DFT results

orthorhombic NiMnF<sub>4</sub> (Cmmm, No. 65) (ε<sub>biax</sub> = +2% in the (001) plane) was studied in GGA-PBEsol, where its mean electron effective mass equals 2.41 m_e.

A free-standing 2D crystal of Sb<sub>2</sub>S<sub>3</sub> was studied in HSE, where its ionization energy equals 6.07 eV.

o-Ni<sub>4</sub>B<sub>3</sub> (ε<sub>biax</sub> = -0.8% in the (010) plane) was studied in PET-OMAD-S (machine-learned potential), where its volume equals 8.1 Å³/atom. Measurements on unstrained Ni4B3 (Pnma) find a volume of 8.36 Å³/atom (diffraction).

YSc2F9 (Cmmm) was studied in GGA-PBE (remark: doubtful), where its hole mass (harmonic mean over directions) equals 6.187 m_e.

rock-salt CsF (Fm-3m, No. 225) (ε<sub>biax</sub> = +1.5% in the (001) plane) was studied in rev-vdW-DF2, where its volume equals 28.4 Å³/atom. Measurements on unstrained CsF (Fm-3m) find a volume of 27.11 Å³/atom (diffraction).

Within DFT-LDA, monoclinic Nb<sub>4</sub>AsP<sub>3</sub> (C2, No. 5) (remark: doubtful) is found to have a density of states within about 0.2 eV of the Fermi level of 0.118 states/eV per atom.

rhombohedral Co<sub>3</sub>Fe<sub>3</sub>Si<sub>2</sub> (R3m, No. 160) (ε<sub>biax</sub> = -0.5% in the (0001) plane) was studied in DFT-LDA, where its lattice constant a equals 3.860 Å, its lattice constant c equals 19.08 Å, its density equals 8.102 g/cm³, its mean distance to the nearest neighbour equals 2.357 Å, its shortest distance from Co to its first shell of neighbours equals 2.351 Å and its longest distance from Co to its first shell of neighbours equals 2.405 Å.

cubic BiCrSrBaS<sub>6</sub> (F-43m, No. 216) was studied in GGA-PBE, where its net magnetic moment equals 0.19 μB/atom.

Within revPBE+D3(BJ), Al3PAs2 (Imm2) (at 6 GPa) is found to have a volume of 20.0 Å³/atom.

2H-SnS<sub>2</sub> (P-3m1, No. 164) (+5.4% shear, axes [1-100] and [0001]) was studied in PBE+D3(BJ), where its energy relative to the unstrained cell equals 2.017 meV/atom and its shear stress equals 0.486 GPa.

GaAl3O6 (R-3) (R-3 order with 12% unlike pairs) was studied in MACE-MPA-0 (machine-learned potential), where its energy relative to the R3 order equals 2.711 meV/atom.

Within GGA-PBEsol, rhombohedral NbGaS<sub>4</sub> (R-3m, No. 166) is found to have a volume of 18.6 Å³/atom.

1T-GeSe<sub>2</sub> (in the SnSe<sub>2</sub> lattice) was studied in vdW-DF-cx, where its mean Fermi velocity equals 3.351 10⁵ m/s.

PbZnS2 (P-6m2) was studied in rev-vdW-DF2, where its hole mass (harmonic mean over directions) equals 1.376 m_e.

Within GGA-PBEsol, rhombohedral Zn<sub>4</sub>CdS<sub>4</sub>Se (R3m, No. 160) ((0001) in-plane biaxial strain of +1.5%, no out-of-plane cell relaxation) is found to have a calculated smallest direct gap of 1.298 eV.

monoclinic SiGe (C2/c, No. 15) (under an applied pressure of 1.5 GPa) was studied in HSE06@PBE, where its calculated band gap equals 1.04 eV. When Si0.5Ge0.5 (alloy, amorphous) is measured, the optical gap is 1.43 eV (film, hydrogenated a-Si,Ge:H, about 50 at.% Ge, magnetron sputtered, Tauc plot).